With PBE+D3(BJ), we obtain for Ga4TeSeS2 in P3m1 a calculated band gap of 0.35 eV.
Calculations on Sr2LaRuO6 in R-3 with AM05 (remark: doubtful: it includes the strain energy of another functional's geometry) yield a formation energy of -2.45 eV per atom.
Calculations on InGa3Te2Se2 in P3m1 with PBE+D3(BJ) yield a lattice constant a of 3.995 Å, a lattice constant c of 16.36 Å, a density of 5.414 g/cm³, a mean distance to the nearest neighbour of 2.574 Å, a shortest distance from Ga to its first shell of neighbours of 2.446 Å and a longest distance from Ga to its first shell of neighbours of 2.650 Å.
Calculations on SnSi2C3 in P3m1 with DFT (LDA) yield a density of states within about 0.2 eV of the Fermi level of 0.298 states/eV per atom.
Calculations on LaGaIn2O6 in R3 with MACE-MPA-0+D3(BJ) (machine-learned potential) yield a volume of 12.8 Å³ per atom.
With DFT-PBEsol, we obtain for GaAl2N3 in Immm (+1.6% uniaxial strain along [100], other dimensions held) an energy relative to the unstrained cell of 3.680 meV/atom and a uniaxial stress, positive in tension of 8.566 GPa.
With DFT-HSE06, we obtain for Cd2V2O7 in C2/m a calculated band gap of 3.91 eV.
With DFT-PBEsol, we obtain for Sc2AlP3 in P-6m2 a density of states within about 0.2 eV of the Fermi level of 0.189 states/eV per atom.
Calculations on MnCo4Ni3 in P-4m2 (uniaxially strained by +1% along [001]) with DFT-PBEsol yield a volume of 10.6 Å³ per atom.
With GFN1-xTB (tight binding), we obtain for ordered Sn0.5Ge0.5 in R-3m (-1.5% (0001) biaxial strain) a volume of 27.9 Å³ per atom.
Calculations on HfZr2TaSi4 in Pmm2 with DFT-PBEsol yield a density of 7.995 g/cm³, a mean distance to the nearest neighbour of 2.666 Å, a lattice constant a of 3.785 Å, a lattice constant b of 7.522 Å, a lattice constant c of 4.773 Å and a mean distance from the Hf site to its 12 nearest neighbours of 2.933 Å.
Calculations on beta-Ti with DFT-PBEsol yield a density of 4.817 g/cm³, a mean distance to the nearest neighbour of 2.778 Å, a lattice constant a of 3.208 Å and a mean distance from the Ti site to its 8 nearest neighbours of 2.778 Å. Experiment gives it a density of 4.35 g/cm³ (β, high-temperature phase, first solid formed on freezing) and a = 3.33 Å (β, bcc, phase stable above 900 C).
With DFT-PBEsol, we obtain for Ti4Hf2C5 in R-3m a density of 7.484 g/cm³, a mean distance to the nearest neighbour of 2.111 Å, a lattice constant a of 3.420 Å, a lattice constant c of 39.99 Å and a mean distance from the Ti site to its 4 nearest neighbours of 2.060 Å.
Calculations on Zn6Cu2CO in P4/mmm with DFT-PBE yield a mean distance to the nearest neighbour of 2.188 Å, a lattice constant a of 4.063 Å and a mean distance from the Zn site to its 2 nearest neighbours of 2.065 Å.
Calculations on GaAl2SbAs2 in P3m1 with PET-OMAD-S (machine-learned potential) (remark: without LO-TO splitting) yield a highest zone-center phonon frequency of 355 cm⁻¹.
Calculations on Ti2Sn in P63/mmc (-1% (0001) biaxial strain) with DFT-PBEsol yield a volume of 17.4 Å³ per atom. In experiments on unstrained Ti2Sn (P63/mmc), the volume is 17.81 Å³/atom (diffraction).
With DFT (LDA), we obtain for ZnSnO3 in C2/m (+3% uniaxial deformation along [001], cell otherwise fixed) a calculated band gap of 0.82 eV. As measured, ZnSnO3 (phase not stated) has a band gap of 3.5 eV (1e+20 carriers per cm³).
Calculations on rock-salt ScN in Fm-3m with DFT (LDA) yield a bulk modulus of 221 GPa. Measurements on it find a bulk modulus of 221 GPa (powder, synchrotron XRD in a diamond anvil cell to 53.9 GPa).
With DFT-PBE, we obtain for ZrTi2Nb2N5 in R3m (applied [0001]–[1-100] shear of +3%) a mean distance to the nearest neighbour of 2.150 Å, a shortest distance from Ti to its first shell of neighbours of 2.112 Å and a longest distance from Ti to its first shell of neighbours of 2.180 Å.
With GW (G0W0@LDA), we obtain for zinc-blende CdS in F-43m a calculated smallest direct gap of 2.130 eV. As measured, it has a band gap of 2.42 eV (sphalerite, 298 K).
Calculations on ordered In0.5Ga0.5S in P-6m2 with PBE+D4 yield a formation energy of -0.67 eV per atom.
With vdW-DF-C09, we obtain for CdI2-type HfSe2 (external pressure of 4 GPa) (remark: without LO-TO splitting) a highest zone-center phonon frequency of 230 cm⁻¹.
Calculations on orthorhombic BaTiO3 (external pressure of 3 GPa) with GW (G0W0@LDA) yield a calculated smallest direct gap of 4.316 eV. Experimentally, BaTiO3 (P4mm) at ambient pressure has a smallest direct gap of 3.05 eV (298 K, optical absorption).
Calculations on Li2BiNbO6 in R-3 with SevenNet-l3i5 (machine-learned potential) yield a lowest optical phonon at the zone centre (negative if imaginary) of 112.2 cm⁻¹.